According to HSE06 hybrid DFT, Ge substituting for Sn in Sn6SiO8 (F-43m) (4.17% Ge) (remark: doubtful: the cells may differ in a second way, such as a distortion that only some of them made, so their differences needn't come from the stated change) has a calculated width of the largest electronic gap close to E$_{F}$ of 2.173 eV and a calculated energy gap between occupied and unoccupied states of 2.173 eV. At the DFT (PBEsol) level, a neutral vacant Si site in SnGeSi$_{2}$O$_{8}$ (P-4) (48-atom cell) shows a calculated width of the largest electronic gap close to E$_{F}$ of 1.397 eV and a calculated energy gap between occupied and unoccupied states of 0.943 eV. At the HSE06 hybrid DFT level, the neutral Si self-interstitial in Ge$_{3}$Si$_{3}$N$_{8}$ (P-6) (28-atom cell) shows a calculated width of the largest electronic gap close to E$_{F}$ of 3.283 eV and a calculated energy gap between occupied and unoccupied states of 1.039 eV. At the HISS level, a neutral vacant Fe site in SrLaFeSnO$_{6}$ (Pc) (40-atom cell) (remark: not the ground state) shows a calculated width of the largest electronic gap close to E$_{F}$ of 1.507 eV, a calculated energy gap between occupied and unoccupied states of 1.507 eV, a total spin moment per cell of 12 Bohr magnetons and a largest local magnetic moment (spin contribution) of 3.611 Bohr magnetons. At the vdW-DF-cx level, TaPO5 (P4/nmm) shows a calculated width of the largest electronic gap close to E$_{F}$ of 3.780 eV and a calculated energy gap between occupied and unoccupied states of 3.780 eV. According to HSE06 hybrid DFT, Ga$_{4}$SnSb$_{2}$Se (I-42m) (remark: doubtful) has a calculated width of the largest electronic gap close to E$_{F}$ of 0.558 eV and a calculated energy gap between occupied and unoccupied states of 0.558 eV. At the HSE06 hybrid DFT level, HgZn$_{2}$SSe$_{2}$ (Pm) shows a calculated width of the largest electronic gap close to E$_{F}$ of 1.295 eV and a calculated energy gap between occupied and unoccupied states of 1.295 eV. According to DFT (PBEsol), Ge at the Sn position in a sheet of SnPtO$_{4}$ (25% Ge) has a calculated width of the largest electronic gap close to E$_{F}$ of 2.114 eV and a calculated energy gap between occupied and unoccupied states of 2.114 eV. According to r2SCANh, a neutral vacant Sc site (site 1 of 2) in Sc$_{2}$InN$_{3}$ (C2/c) (36-atom cell) (remark: doubtful: the moment doesn't fit the electron count, so bands are partly filled on this k-mesh) has a calculated width of the largest electronic gap close to E$_{F}$ of 1.959 eV, a calculated energy gap between occupied and unoccupied states of 0.000 eV, a total spin moment per cell of 2.75 Bohr magnetons and a largest local magnetic moment (spin contribution) of 0.393 Bohr magnetons. At the HSE06 hybrid DFT level, Ca at the Mg position (site 1 of 2) in Mg$_{2}$MoInO$_{6}$ (R3) (1 in 8) shows a calculated width of the largest electronic gap close to E$_{F}$ of 1.927 eV, a calculated energy gap between occupied and unoccupied states of 1.383 eV, a total spin moment per cell of 4 Bohr magnetons and a largest local magnetic moment (spin contribution) of 0.846 Bohr magnetons. At the DD-r2SCANH level, Cl at the O position (site 3 of 3) in GeS$_{2}$O$_{8}$ (C2/m) (1 in 24) (remark: doubtful) shows a calculated width of the largest electronic gap close to E$_{F}$ of 4.175 eV. At the HSE06 hybrid DFT level, Lu at the La position in m-LaVO$_{4}$ (1 in 4) shows a calculated width of the largest electronic gap close to E$_{F}$ of 5.155 eV and a calculated energy gap between occupied and unoccupied states of 5.155 eV. When undoped LaVO4 (monoclinic monazite, P21/c) is measured, the band gap is 3.4 eV (powder, 300 K, diffuse reflectance). At the r2SCAN+rVV10 level, tialite (Al$_{2}$TiO$_{5}$) shows a calculated width of the largest electronic gap close to E$_{F}$ of 3.461 eV and a calculated energy gap between occupied and unoccupied states of 3.461 eV. At the mTASK level, Sn at the Sb position in ScZn$_{2}$SbO$_{6}$ (R3) (1 in 4) shows a calculated width of the largest electronic gap close to E$_{F}$ of 4.305 eV and a calculated energy gap between occupied and unoccupied states of 0.000 eV. According to r2SCAN meta-GGA, Mg$_{3}$Cd$_{3}$Zn$_{2}$Se$_{8}$ (P-4) has a calculated width of the largest electronic gap close to E$_{F}$ of 1.994 eV and a calculated energy gap between occupied and unoccupied states of 1.994 eV. According to HSE06 hybrid DFT, a neutral vacant Cr site in HCrO$_{2}$ (Cc) (32-atom cell) has a calculated width of the largest electronic gap close to E$_{F}$ of 0.951 eV, a calculated energy gap between occupied and unoccupied states of 0.708 eV, a total spin moment per cell of 2 Bohr magnetons and a largest local magnetic moment (spin contribution) of 2.531 Bohr magnetons. In experiments on HCrO2 (phase not stated), the optical gap is 3.0 eV (n-type inner layer of passive film on Cr, pH 8.5 buffer, photocurrent spectroscopy). According to DFT-LDA, CsGeBrI$_{2}$ (P1) has a calculated width of the largest electronic gap close to E$_{F}$ of 0.510 eV and a calculated energy gap between occupied and unoccupied states of 0.510 eV. According to DFT-LDA, Bi at the Pb position (site 1 of 4) in Pb$_{7}$Se$_{2}$Te$_{5}$ (P-1) (1 in 14) has a calculated width of the largest electronic gap close to E$_{F}$ of 0.534 eV and a calculated energy gap between occupied and unoccupied states of 0.000 eV. According to HSE06 hybrid DFT, Ge at the Mg position in MgMoN$_{2}$ (P6$_{3}$/mmc) (1 in 8) has a calculated width of the largest electronic gap close to E$_{F}$ of 0.511 eV and a calculated energy gap between occupied and unoccupied states of 0.511 eV. According to HSE06 hybrid DFT, B substituting for Ge in Sr2GeO4 (P21/c) (1 in 4) has a calculated width of the largest electronic gap close to E$_{F}$ of 2.639 eV, a calculated energy gap between occupied and unoccupied states of 2.560 eV, a total spin moment per cell of 1 Bohr magnetons and a largest local magnetic moment (spin contribution) of 0.539 Bohr magnetons. According to HSE06 hybrid DFT, the neutral N self-interstitial in BaLaNO (Pca2$_{1}$) (32-atom cell) has a calculated width of the largest electronic gap close to E$_{F}$ of 1.306 eV, a calculated energy gap between occupied and unoccupied states of 1.306 eV, a total spin moment per cell of 1 Bohr magnetons and a largest local magnetic moment (spin contribution) of 0.196 Bohr magnetons. According to DD-r2SCANH, Pb at the Na position (site 2 of 2) in Na$_{2}$CdTiO$_{4}$ (I-4) (25% Pb) has a calculated width of the largest electronic gap close to E$_{F}$ of 2.744 eV, a calculated energy gap between occupied and unoccupied states of 1.526 eV, a total spin moment per cell of 1 Bohr magnetons and a largest local magnetic moment (spin contribution) of 0.151 Bohr magnetons. According to MGGAC, Mg$_{4}$PbSe$_{5}$ (Imm2) has a calculated width of the largest electronic gap close to E$_{F}$ of 1.990 eV and a calculated energy gap between occupied and unoccupied states of 1.990 eV. According to RS-DDH, CsHSe (R3m) has a calculated width of the largest electronic gap close to E$_{F}$ of 5.025 eV and a calculated energy gap between occupied and unoccupied states of 5.025 eV.